Compound; Space group; Case; Functional; Result; measured
NaInO2 (sodium indate); R-3m; under biaxial strain of +0.8% in the (0001) plane; HSE06@PBE; calculated smallest direct gap 3.284 eV; unstrained NaInO2 (R-3m): band gap = 3.85 eV (powder, diffuse reflectance)
TiTaNbCo9; P4mm; under biaxial strain of +3% in the (110) plane; GGA-PBEsol; mean atomic volume 11.8 Å3/atom; -
rutile tin(IV) oxide; P4_2/mnm; -; GGA-PBE; calculated smallest direct gap 0.792 eV; band gap = 3.5 eV (rutile)
Zr6Os6FeGa16; Fm-3m; -; GGA-PBE; cell length a 12.42 angstrom; -
NiAs-type molybdenum mononitride; -; under uniaxial strain of +2.25% in the [0001] direction; LDA; mean atomic volume 9.8 Å3/atom; unstrained MoN (P63mc): volume = 10.01 Å³/atom (diffraction)
Zn2SnSiN4; Pc; -; GGA-PBE; hole eff. mass (directional harmonic avg.) 0.525 mₑ; -
Cu7Al; P2/m; -; GGA-PBE; "cell length a 4.446 angstrom; b lattice parameter 2.627 angstrom; c 8.600 angstrom; density 7.943 g/cm^3; mean nearest-neighbor separation 2.574 angstrom; interaxial angle β in the conventional cell 100.9 deg"; -
C (carbon); R-3m; under biaxial strain of +1.6% in the (0001) plane; LDA; "E_strain 17.13 meV atom⁻¹; ⟨σ_∥⟩ (tension positive) 18.58 GPa"; -